[DFT (PBEsol)] MoTiHfN3 in P3m1, -4.5% (11-20) biaxial strain: cell parameter a = 3.017 Å, cell parameter along the c axis = 7.177 Å, density ρ = 10.15 g/cc, average nearest-neighbor distance = 2.054 Å, minimum first-shell coordination distance d_min of Hf = 2.106 Å, largest Hf–ligand distance in the first coordination shell = 2.247 Å
[PBE+D3(BJ)] WMo2ReSe8 in P-6m2, +2% biaxial strain in the (0001) plane: cell parameter a = 3.333 Å, cell parameter along the c axis = 25.09 Å, density ρ = 8.211 g/cc, average nearest-neighbor distance = 2.535 Å, minimum first-shell coordination distance d_min of W = 2.545 Å, largest W–ligand distance in the first coordination shell = 2.545 Å
[DFT (PBEsol)] La2ZnSnO6 in P4/mmm: cell parameter a = 3.981 Å, cell parameter along the c axis = 8.111 Å, density ρ = 7.208 g/cc, average nearest-neighbor distance = 2.128 Å
[rVV10] VFeP2S6 in C2, at 1 GPa: cell parameter a = 5.815 Å, b-axis length = 10.43 Å, cell parameter along the c axis = 6.534 Å, density ρ = 3.162 g/cc, average nearest-neighbor distance = 2.137 Å, minimum first-shell coordination distance d_min of Fe = 2.406 Å
[DFT (PBEsol)] AlCr2As in P2_1, +1.5% (100) biaxial strain: cell parameter a = 4.611 Å, b-axis length = 4.786 Å, cell parameter along the c axis = 4.822 Å, density ρ = 6.432 g/cc, average nearest-neighbor distance = 2.390 Å, minimum first-shell coordination distance d_min of Al = 2.480 Å
[PBE+D3(BJ)] ordered Mo0.25W0.75S2 in Imm2, -2% (010) biaxial strain: cell parameter a = 3.090 Å, b-axis length = 24.39 Å, cell parameter along the c axis = 5.352 Å, density ρ = 7.444 g/cc, average nearest-neighbor distance = 2.393 Å, minimum first-shell coordination distance d_min of Mo = 2.388 Å
[DFT (PBEsol)] LiAlPI in P63mc: cell parameter a = 4.251 Å, cell parameter along the c axis = 13.18 Å, density ρ = 3.088 g/cc, average nearest-neighbor distance = 2.422 Å, minimum first-shell coordination distance d_min of Li = 2.459 Å, largest Li–ligand distance in the first coordination shell = 2.459 Å
[DFT (PBEsol)] RbAsF6 in R-3: cell parameter a = 7.553 Å, cell parameter along the c axis = 7.501 Å, density ρ = 3.688 g/cc, average nearest-neighbor distance = 1.914 Å [expt.: a = 7.497 Å (single crystal, single-crystal X-ray diffraction)]
[r2SCAN meta-GGA] ordered AlP0.25As0.375Sb0.375 in P3m1: cell parameter a = 4.098 Å, cell parameter along the c axis = 27.07 Å, density ρ = 3.660 g/cc, average nearest-neighbor distance = 2.480 Å, minimum first-shell coordination distance d_min of Al = 2.378 Å, largest Al–ligand distance in the first coordination shell = 2.669 Å
[DFT (PBEsol)] Cu3Ge in P-6m2, -1.5% biaxial strain in the (0001) plane: cell parameter a = 2.650 Å, cell parameter along the c axis = 8.296 Å, density ρ = 8.662 g/cc, average nearest-neighbor distance = 2.550 Å, minimum first-shell coordination distance d_min of Cu = 2.522 Å, largest Cu–ligand distance in the first coordination shell = 2.650 Å
[DFT (PBEsol)] VPtNi in Imm2: cell parameter a = 2.653 Å, b-axis length = 3.613 Å, cell parameter along the c axis = 7.916 Å, density ρ = 13.34 g/cc, average nearest-neighbor distance = 2.575 Å
[DFT (PBE)] wurtzite InN in P6_3mc, +1% (0001) biaxial strain: cell parameter a = 3.609 Å, cell parameter along the c axis = 5.734 Å, density ρ = 6.617 g/cc, average nearest-neighbor distance = 2.190 Å, minimum first-shell coordination distance d_min of N = 2.190 Å, largest N–ligand distance in the first coordination shell = 2.192 Å [expt.: unstrained InN (P63mc): a = 3.533, c = 5.692 Å; unstrained InN (hexagonal, P63mc): density = 6.88 g/cm³ (298 K)]